{"compound": "Ca2YC6", "space_group": "C2/m", "method": "DFT-r2SCAN", "formation energy [eV/atom]": -0.2}
{"compound": "NaInO2 (sodium indate)", "space_group": "R-3m", "system": "carriers: electrons", "method": "a model fitted to full electron-phonon transport (PBEsol, on bands fitted to HSE06's)", "best power factor with electrons, as a mean over directions, by a model fitted to full matrix elements [μW/(cm K²)]": 3.9}
{"compound": "Sn2SeS", "space_group": "Pmn21", "system": "temperature: 900, bands: hse06, carriers: holes, doping: 19", "method": "AMSET without the carriers' screening of phonons (r2SCAN's bands fitted to HSE06's, with spin-orbit coupling)", "share of polar phonons in the pure crystal's scattering of holes at 900 K [%]": 85, "rate at which polar phonons scatter holes in the pure crystal at 900 K [per ps]": 192.9, "Seebeck coefficient with 10¹⁹ holes per cm³ at 900 K by AMSET [μV/K]": 430}
{"compound": "CaNiCo2O6", "space_group": "P-31m", "system": "temperature: 300", "method": "Boltzmann equation in r2SCAN+rVV10", "mean lattice thermal conductivity in r2SCAN with dispersion forces at 300 K [W/(m K)]": 34.8, "lattice thermal conductivity in its worst direction at 300 K by the Boltzmann equation in r2SCAN [W/(m K)]": 8.98, "ratio of the best direction's lattice thermal conductivity to the worst's at 300 K by the Boltzmann equation in r2SCAN": 5.32, "mean width of the phonons, as a share of their frequency, at 300 K by the Boltzmann equation in r2SCAN [%]": 0.51, "share of the lattice thermal conductivity that is tunnelling between modes at 300 K by the Boltzmann equation in r2SCAN [%]": 1.71}
{"compound": "As2S3", "space_group": "Pna21", "method": "DD-r2SCANH with spin-orbit coupling", "theoretical band gap [eV]": 3.0, "experiment": "As2S3 (amorphous): optical gap 2.32 eV (298 K, Tauc gap)"}
{"compound": "Mg3Ni4O8", "space_group": "P1", "method": "r2SCAN+U", "bulk modulus [GPa]": 168}
{"compound": "ZrTe2Br5", "space_group": "C2/m", "method": "DFT-HSE06", "theoretical least direct gap [eV]": 1.54}
{"compound": "Ti2BeB3", "space_group": "Imma", "method": "DFT-r2SCAN", "density [g/cm³]": 4.15, "energy above competing phases [meV/atom]": 28, "cohesive energy [eV/atom]": 6.15, "states at Fermi level [per eV per atom]": 0.25}
{"compound": "zincblende magnesium telluride", "method": "DD-r2SCANH with spin-orbit coupling", "theoretical band gap [eV]": 3.9, "experiment": "band gap 3.5 eV (quoted in the Experimental column of Table 1)"}
{"compound": "ZrNbCN", "space_group": "P4/nmm", "method": "isotropic Eliashberg theory in PBEsol", "superconducting temperature by isotropic Eliashberg theory [K]": 16.3}
{"compound": "MgRu2Ir3", "space_group": "P4mm", "method": "DFT-r2SCAN", "net magnetic moment [μB/atom]": 0.0}
{"compound": "YGa2", "space_group": "P6/mmm", "method": "DFT-r2SCAN", "bulk modulus [GPa]": 82}
{"compound": "NaCr(SeO3)2", "space_group": "P3", "method": "r2SCAN+U", "formation energy [eV/atom]": -1.5}
{"compound": "MoO3 (molybdenum trioxide)", "space_group": "R-3c", "system": "gap: G0W0, wavelength: 248, period: 100, width: 30, height: 150", "method": "Meep, on r2SCAN with the gap of G0W0@r2SCAN", "wire-grid extinction ratio at 248 nm [dB]": 23.1, "wire-grid transmittance at 248 nm [%]": 46}
{"compound": "MgSn4Te5", "space_group": "I4/m", "method": "DFT-HSE06", "theoretical least direct gap [eV]": 0.82}
{"compound": "Sc3Ru4Sn", "space_group": "Im-3m", "system": "gap: HSE06, wavelength: 365, period: 100, width: 30, height: 150", "method": "Meep, on r2SCAN", "wire-grid extinction ratio at 365 nm [dB]": 60.7, "wire-grid transmittance at 365 nm [%]": 59}
{"compound": "CsIn2Sb2", "space_group": "P-3m1", "system": "(11-21)-oriented surface", "method": "r2SCAN+rVV10", "surface energy [J/m2]": 0.4}
{"compound": "Ca2Ir2Ge", "space_group": "Immm", "method": "DFT-r2SCAN", "formation energy [eV/atom]": -0.6}
{"compound": "LaB3O6", "space_group": "P21/c", "method": "DFT-r2SCAN", "net magnetic moment [μB/atom]": 0.0}
{"compound": "GaAl2Si4As3", "space_group": "R3m", "method": "HSE06 with spin-orbit coupling where it matters, at 300 K", "density-of-states mass of the electrons in HSE06 [mₑ]": 2.13}
{"compound": "RbBiF4", "space_group": "Pnma", "method": "DFT-r2SCAN", "formation energy [eV/atom]": -2.8}
{"compound": "Na2NiTiO4", "space_group": "C2/c", "method": "r2SCAN+U", "density [g/cm³]": 4.31, "energy above competing phases [meV/atom]": -7, "experiment": "Na2NiTiO4 (NaFeO2 type, R-3m): density 4.29 g/cm³ (X-ray density)"}
{"compound": "LiHfZrRh2CuSn2", "space_group": "R3m", "system": "temperature: 300", "method": "r2SCAN+rVV10", "lattice thermal conductivity in its best direction at 300 K by the Boltzmann equation in r2SCAN [W/(m K)]": 2.17, "mean lattice thermal conductivity with one isotope of each element at 300 K by the Boltzmann equation in r2SCAN [W/(m K)]": 2.04, "share of the heat-carrying phonons' scattering that is by four-phonon collisions at 300 K by the Boltzmann equation in r2SCAN [%]": 17.6, "free path beyond which half of the heat is carried at 300 K by the Boltzmann equation in r2SCAN [nm]": 16.6, "lattice thermal conductivity along a at 300 K by the Boltzmann equation in r2SCAN [W/(m K)]": 1.96, "lattice thermal conductivity along b at 300 K by the Boltzmann equation in r2SCAN [W/(m K)]": 1.96}
{"compound": "ordered Hf1.5Zr0.5NbAl", "space_group": "P-6m2", "system": "(11-20)-oriented surface", "method": "DFT-r2SCAN", "remark": "perhaps lowered by a distortion", "surface energy [J/m2]": 1.8}